Computed values

## In2Ga2AsP2Sb in P2, +2% biaxial strain in the (100) plane
hybrid DFT (HSE06) results
computed band gap E_g: 0.41 eV

## CsICl₂ in #194
hybrid DFT (HSE06) results
computed band gap E_g: 3.60 eV

## CaPtSi₃ in #107
optB86b-vdW results
computed band gap E_g: 0.00 eV
measured: band gap 0 eV (a metal, no gap)

## Ta₂NiAl₃ in #166
r2SCAN+SOC results
computed band gap E_g: 0.00 eV

## TiNi₃Al₂ in #123
DFT (LDA) results
computed band gap E_g: 0.00 eV

## AlIn2GaPSb3 in Pm
r2SCAN+D3(BJ) results
computed band gap E_g: 0.00 eV

## ordered Ga₀.₂₅Al₀.₇₅As₀.₇₅Sb₀.₂₅ in #8, biaxial ε_∥ = -1%, (100) plane
WC results
computed band gap E_g: 0.85 eV

## rhombohedral KNbO₃ in #160, under uniaxial strain of +0.5% in the [1-100] direction
DFT-PBEsol results
remark: doubtful: the cells may differ in a second way, such as a distortion that only some of them made, so their differences needn't come from the stated change
computed band gap E_g: 2.14 eV

## ordered Cd₀.₂₅Hg₀.₂₅Zn₀.₅Se in #111, at the lattice parameters of CdHgZn₂S₄
GW (G0W0@PBEsol) results
computed band gap E_g: 1.44 eV

## CoPd₅GeSi₂ in #38
hybrid DFT (HSE06) results
computed band gap E_g: 0.00 eV

## delafossite AgGaO₂ in #166
AM05 results
computed band gap E_g: 0.62 eV
measured: band gap 2.38 eV (α, delafossite)

## SrYAl4 in F-43m, +1% biaxial strain in the (110) plane, other dimensions held
hybrid DFT (HSE06) results
computed band gap E_g: 0.00 eV